Computed values

Calculations on Al1 As2 B1 (P-4m2) ([100] axis strained uniaxially by +0.5%) with PBE+D3(BJ) yield a volume of 18.0 Å³ per atom.
With GGA-PBE, we obtain for S1 Te1 Zn2 (R3m) (+0.75% equibiaxial strain in (0001)) a volume of 24.7 Å³ per atom.
Measurements on GeO2 (P42/mnm) at ambient pressure find a volume of 9.26 Å³/atom (diffraction). With rigid-ion Morse (force field), we obtain for rutile GeO₂ (P4₂/mnm) (P = 3 GPa) a volume of 9.3 Å³ per atom.
With r2SCAN+rVV10, we obtain for S1 Se1 Zn2 (P-4m2) (-3% equibiaxial strain in (001)) a volume of 20.4 Å³ per atom.